{"formula": "MgBePb2P4", "sg": "I-4, tetragonal", "xc": "PET-OMAD-S (machine-learned potential)", "volume [Å³ per atom]": 23.2}
{"formula": "Ca2NiPt3", "sg": "R-3m, rhombohedral", "xc": "HSE", "volume [Å³ per atom]": 17.8}
{"formula": "Zn2SnSeS3", "sg": "Cm", "xc": "PET-OMat-S (machine-learned potential)", "volume [Å³ per atom]": 24.2}
{"formula": "YBS3", "sg": "C2/m, monoclinic", "xc": "vdW-DF2", "volume [Å³ per atom]": 19.7}
{"formula": "ZnCu2", "sg": "Fd-3m, cubic", "xc": "GGA-PBEsol", "volume [Å³ per atom]": 12.7}
{"formula": "antimony oxysulfide", "sg": "Cmc2_1, orthorhombic", "xc": "rVV10", "volume [Å³ per atom]": 22.2, "measured": "Sb2OS2 (P-1): volume = 21.36 Å³/atom (diffraction)"}
{"formula": "ZnPbSn2P3Sb", "sg": "P1, triclinic", "case": "+0.5% (100) biaxial strain", "xc": "r²SCAN", "volume [Å³ per atom]": 27.5}
{"formula": "TiNiB", "sg": "Cmcm, orthorhombic", "xc": "r2SCAN+rVV10", "volume [Å³ per atom]": 10.3}
{"formula": "Na2LiTaS4", "sg": "P-42m, tetragonal", "xc": "r2SCAN+rVV10", "volume [Å³ per atom]": 35.1}
{"formula": "Nb4C2SnS", "sg": "P-6m2", "xc": "MS2", "volume [Å³ per atom]": 14.8}
{"formula": "Ti4Si3Pt", "sg": "Cmmm", "xc": "vdW-DF3-opt1", "volume [Å³ per atom]": 14.4}
{"formula": "ordered Sc0.5Al0.5N", "sg": "P4/nmm, tetragonal", "case": "pressurized to 4.5 GPa", "xc": "HSE", "volume [Å³ per atom]": 9.8}
{"formula": "YCrF6", "sg": "R-3, rhombohedral", "xc": "r²SCAN", "remark": "doubtful: two programs disagree under PBEsol", "volume [Å³ per atom]": 16.9}
{"formula": "AlB2", "sg": "P6/mmm", "case": "+1.2% uniaxial strain along [11-20]", "xc": "HSE", "volume [Å³ per atom]": 8.5}
{"formula": "ordered Mg0.4Hg0.2Cd0.4S", "sg": "I-4m2, tetragonal", "case": "pressurized to 1.5 GPa", "xc": "r²SCAN", "volume [Å³ per atom]": 23.8}
{"formula": "PtCuAl2", "sg": "Fm-3m, cubic", "xc": "HSE", "volume [Å³ per atom]": 13.8}
{"formula": "Co3NiCu2In2", "sg": "Fmmm, orthorhombic", "xc": "r²SCAN", "volume [Å³ per atom]": 13.5}
{"formula": "W8Al3B", "sg": "P422, tetragonal", "xc": "HSE", "volume [Å³ per atom]": 14.4}
{"formula": "indium sulfide", "sg": "C2/m, monoclinic", "xc": "PET-OMat-S+D3(BJ) (machine-learned potential)", "volume [Å³ per atom]": 22.8, "measured": "In2S3 (R-3c): volume = 21.83 Å³/atom (diffraction)"}
{"formula": "AuSiAs", "sg": "R3m, rhombohedral", "case": "[11-20] axis strained uniaxially by +3%", "xc": "GGA-PBEsol", "volume [Å³ per atom]": 22.6}
{"formula": "full-Heusler Co2MnSb", "case": "pressurized to 3 GPa", "xc": "SCAN+rVV10", "volume [Å³ per atom]": 13.0}
{"formula": "YScZn2Ga2", "sg": "P-3m1, trigonal", "xc": "r2SCAN+SOC", "volume [Å³ per atom]": 18.7}
{"formula": "Cr2Mn3Al", "sg": "P4/mmm, tetragonal", "case": "+3% (001) biaxial strain", "xc": "MS-B86bl", "volume [Å³ per atom]": 11.6}
{"formula": "barium nickelate", "sg": "Pm-3m, cubic", "xc": "PBEsol+U", "remark": "doubtful", "volume [Å³ per atom]": 12.0, "measured": "BaNiO3 (P63mc): volume = 13.20 Å³/atom (diffraction)"}
{"formula": "Li3Sn", "sg": "Fm-3m", "case": "at 3 GPa", "xc": "PET-OMAD-S (machine-learned potential)", "volume [Å³ per atom]": 15.8}
{"formula": "CuZn2Ge", "sg": "Pmm2, orthorhombic", "xc": "HSE12s", "volume [Å³ per atom]": 15.4}
{"formula": "Nb4CN", "sg": "I-4m2", "xc": "r²SCAN", "volume [Å³ per atom]": 14.0}
{"formula": "CaRuSi2", "sg": "P4/mmm", "xc": "PET-OMAD-S (machine-learned potential)", "volume [Å³ per atom]": 16.0}
{"formula": "LaAuGa2", "sg": "R-3m", "case": "+3% biaxial strain in the (0001) plane", "xc": "MS-PBEl", "volume [Å³ per atom]": 22.6}
{"formula": "LaNi2PC", "sg": "Cmcm, orthorhombic", "xc": "optPBE-vdW", "volume [Å³ per atom]": 14.6}
{"formula": "InAg2Bi", "sg": "Pmmn", "xc": "HSE", "volume [Å³ per atom]": 23.8}
{"formula": "Ca2AlN4", "sg": "I4/mmm, tetragonal", "xc": "SevenNet-0 (machine-learned potential)", "volume [Å³ per atom]": 12.9}